Simulation summary

At the GGA-PBE level, PbFCl-type barium fluorochloride shows a volume of 24.0 A^3/atom. In experiments on it, the volume is 23.25 Å³/atom (diffraction).
According to HSE, Yb2AlTaO6 (P21/c) has a volume of 11.3 A^3/atom.
According to r²SCAN, cubic Cu3 Ni1 S4 (No. 215) has a volume of 18.8 A^3/atom.
At the r²SCAN level, monoclinic Au1 F2 La1 O2 (No. 15) shows a volume of 15.1 A^3/atom.
At the r2SCAN+D4 level, SiHBr3 (Pnma) shows a volume of 29.5 A^3/atom.
At the GGA-PBE level, tetragonal Br1 Li4 O4 P1 (No. 129) shows a volume of 11.8 A^3/atom.
According to r²SCAN, PON (Cc) has a volume of 11.8 A^3/atom.
According to r2SCAN+rVV10, tetragonal Fe1 I2 Rb3 Se2 (No. 119) has a volume of 33.3 A^3/atom.
According to HSE, SrCrF4 (I4/mcm) has a volume of 14.9 A^3/atom. Measurements on it find a volume of 14.64 Å³/atom (diffraction).
At the r²SCAN level, BaSnS2 (P21/c) shows a volume of 29.0 A^3/atom. As measured, it has a volume of 28.57 Å³/atom (diffraction).
At the r²SCAN level, monoclinic Cs2 Ir1 O4 Pd1 (No. 12) shows a volume of 22.9 A^3/atom.
At the r²SCAN level, hexagonal B2 Ir1 Re1 (No. 187) shows a volume of 10.6 A^3/atom.
At the HSEsol level, tetragonal Au1 I3 Rb1 (No. 139) shows a volume of 39.9 A^3/atom. Measurements on Au1 I3 Rb1 (C2/m) find a volume of 40.85 Å³/atom (295 K, diffraction).
According to HSE, Li2CaGeO4 (I-42m) has a volume of 10.9 A^3/atom. In the lab, it shows a volume of 10.89 Å³/atom (diffraction).
According to r²SCAN, tetragonal potassium azide (KN3) (No. 123) has a volume of 17.2 A^3/atom. Experiment gives KN3 (I4/mcm) a volume of 16.62 Å³/atom (diffraction).
At the r2SCAN+U+rVV10 level, orthorhombic cesium chromium trichloride (CsCrCl3) (No. 63) shows a volume of 27.3 A^3/atom. Experiment gives CsCrCl3 (P63mc) a volume of 28.38 Å³/atom (diffraction).
At the GGA-PBE level, hexagonal Mg1 Zn6 Zr2 (No. 191) shows a volume of 17.3 A^3/atom.
At the r2SCAN+rVV10 level, monoclinic Ag1 Au1 Br6 K2 (No. 14) shows a volume of 30.8 A^3/atom.
At the r²SCAN level, Co4Ge2P7S3 (P1) shows a volume of 15.0 A^3/atom.
At the r²SCAN level, monoclinic hexavanadium tridecaoxide (V6O13) (No. 8) shows a volume of 12.4 A^3/atom. Experimentally, V6O13 (Pc) has a volume of 11.52 Å³/atom (95 K, diffraction).
According to r²SCAN, Tm3AuN (Cmcm) has a volume of 20.1 A^3/atom.
According to GGA-PBE, YPtPb (P-62m) has a volume of 23.1 A^3/atom.
At the r²SCAN level, orthorhombic Ir1 P1 S1 (No. 31) shows a volume of 15.6 A^3/atom.
According to r2SCANh, orthorhombic Al1 Sb1 Te1 (No. 36) has a volume of 35.4 A^3/atom.